RuHfSr₂O₆ (C2/m, #12) by DFT (PBE) -> DOS near E_F (about ±0.2 eV) 0.282 states/eV per atom, spin polarization ratio near the Fermi energy -98.91 %, highest spin magnetic moment among all atomic sites 1.401 μB
Tl₂PdSi₂ (P3̄m1, #164) by PET-OMAD-S (machine-learned potential) -> modulus of rigidity (Hill average) 10.57 GPa, Young's modulus (Voigt–Reuss–Hill average) 29.85 GPa, c11 77.65 GPa, c12 34.70 GPa, c13 48.51 GPa, c33 99.47 GPa
BiFeBr (Pmn2₁, #31), on the lattice of FeBiI by DFT (r2SCAN) -> magnetization M 0.73 μ_B/atom
V₂Ti₃CN₄ (R3m, #160) by PET-MAD-S 1.6 (machine-learned potential) -> atomic volume 9.3 Å^3/atom
FeCuAgO₂ (Pnma, #62) by DFT (r2SCAN) -> magnetization M 0.00 μ_B/atom
α-AlNaO₂, +2.4% biaxial strain in the (0001) plane, other dimensions held by DFT (PBE) -> frequency of the lowest Γ-point optical mode (negative values denote imaginary frequencies) 177.9 cm^-1, mean high-frequency relative permittivity 3.033, polarization-averaged long-wavelength refractive index 1.742, birefringence (n_e − n_o) -0.081 [lab value: unstrained AlNaO2 (Pna21): refractive index 1.566 (at 589 nm)]
AlAuI₄ (R3̄m, #166) by PBE+D3(BJ) -> DOS near E_F (about ±0.2 eV) 0.906 states/eV per atom
ZnO (F4̄3m, #216) by PET-OMAD-S+D3(BJ) (machine-learned potential) -> atomic volume 11.6 Å^3/atom [lab value: ZnO (P63mc): volume 11.80 Å³/atom (diffraction)]